With HSE, we obtain for In5As4Sb (R3m) (at 1.5 GPa) a calculated bandgap energy of 0.0 eV.
Calculations on WNi2Au (P4/mmm, tetragonal) with HSE yield a calculated bandgap energy of 0.0 eV.
Calculations on NaIrS2 (P-3m1, trigonal) with r²SCAN yield an electron band mass of 0.41 m₀.
With PET-MAD-S 1.6 (machine-learned potential), we obtain for zinc-blende CdTe (F-43m) (-0.5% uniaxial strain along [111]) a cell volume per atom of 35 A^3/atom. In the lab, unstrained CdTe (F-43m) shows a volume of 34.01 Å³/atom (diffraction).
With vdW-DF2, we obtain for V2TiWS8 (Pmm2, orthorhombic) a formation energy of -1.0 eV/atom.
With MS0, we obtain for Sr2GeSe3 (P-3m1, trigonal) (remark: doubtful) a hole effective mass m_h* harmonically averaged over directions of 1.074 m₀.
With GGA-PBEsol, we obtain for YHfPt4Zn2 (P-6m2) an incompressibility of 162 GPa.
Calculations on Hf2NbV5S12 (P1, triclinic) (biaxial ε_∥ = +3.6%, (001) plane) with GGA-PBEsol yield a strain energy per atom of 20.43 meV/atom and a mean biaxial stress (tension positive) of 4.437 GPa.
With RPA@r2SCAN, we obtain for Cr2In (I4/mmm, tetragonal) a formation energy of 0.2 eV/atom.
Calculations on Cd3PFI2 (Pm, monoclinic) with HSE yield a formation energy of -0.8 eV/atom.
Calculations on stannite-type CZTSe (biaxial ε_∥ = +1%, (110) plane) with GGA-PBEsol (remark: without LO-TO splitting) yield an ω_max(Γ) of 220 1/cm. In experiments on unstrained Cu2ZnSnSe4 (I-4), the highest zone-centre phonon is 236 cm⁻¹ (powder, Raman).
With r²SCAN, we obtain for Ba2RhCu2 (R-3m, rhombohedral) a mean density of states in a window of roughly ±0.2 eV centred on E_F of 0.728 states/eV per atom, a direction-averaged Drude plasma frequency of 2.996 eV, a ħω_p,ab of 2.944 eV, an ω_p ∥ c of 3.098 eV, a product of resistivity and electron mean free path, averaged over directions of 21.97 10⁻¹⁶ Ω m² and a ρ_0λ within the basal plane of 23.89 10⁻¹⁶ Ω m².
With MS0, we obtain for MnP-type palladium monosilicide (-1.2% uniaxial strain parallel to [001]) a mean density of states in a window of roughly ±0.2 eV centred on E_F of 0.254 states/eV per atom, a strain energy per atom of 0.735 meV/atom and a σ_uniaxial (tensile > 0) of -1.524 GPa.
Calculations on full-Heusler ScCo2Sn with v2-sregTM yield a calculated bandgap energy of 0.0 eV.
Calculations on NiAs-type scandium monotelluride with GGA-PBEsol yield a c13 of 66.74 GPa, a c33 of 109.2 GPa, a c44 of 68.35 GPa, a Voigt-Reuss-Hill Poisson ratio ν_VRH of 0.282, a longitudinal acoustic velocity (polycrystalline average) of 4.499 km/s and a shear sound speed (polycrystalline) of 2.477 km/s.
Calculations on Tl2BaSn2Te4 (C2/m, monoclinic) with DFT-LDA yield a hole effective mass m_h* harmonically averaged over directions of 0.198 m₀.
With r²SCAN, we obtain for CsTlZrF6 (P312, trigonal) a calculated bandgap energy of 5.5 eV.
Calculations on In3AlN2Sb2 (Pm, monoclinic) with r²SCAN yield a density ρ of 6.522 g cm⁻³, an avg. NN distance r_NN of 2.259 Å, an a-axis length of 5.396 Å, a lattice constant b of 3.313 Å, a unit-cell parameter c of 9.163 Å and a lattice parameter β (conventional cell) of 91.84 deg.
With HSE, we obtain for Sr2MnSnO6 (I4/m, tetragonal) (remark: doubtful) an electron band mass of 0.48 m₀.
With PET-OMat-S (machine-learned potential), we obtain for Ca3FeCu2O6 (C2/m, monoclinic) (remark: without LO-TO splitting) an ω_max(Γ) of 581 1/cm.
Calculations on GaSe (Pnnm) with r2SCAN+D4 yield a cell volume per atom of 26 A^3/atom. Experiment gives GaSe (P63/mmc) a volume of 24.13 Å³/atom (diffraction).
With r²SCAN, we obtain for BaCuInSn (R3m, rhombohedral) a mean density of states in a window of roughly ±0.2 eV centred on E_F of 0.429 states/eV per atom, a ⟨v_F⟩ of 4.330 10⁵ m/s, a direction-averaged Drude plasma frequency of 3.175 eV, a ħω_p,ab of 3.625 eV, an ω_p ∥ c of 1.992 eV and a product of resistivity and electron mean free path, averaged over directions of 29.89 10⁻¹⁶ Ω m².
Calculations on W3VC4 (P-6m2) with HSE yield a calculated bandgap energy of 0.0 eV.
With BEEF-vdW, we obtain for Hf4InB2P (P-6m2, hexagonal) (in the Nb4InB2P lattice) a mean density of states in a window of roughly ±0.2 eV centred on E_F of 0.465 states/eV per atom.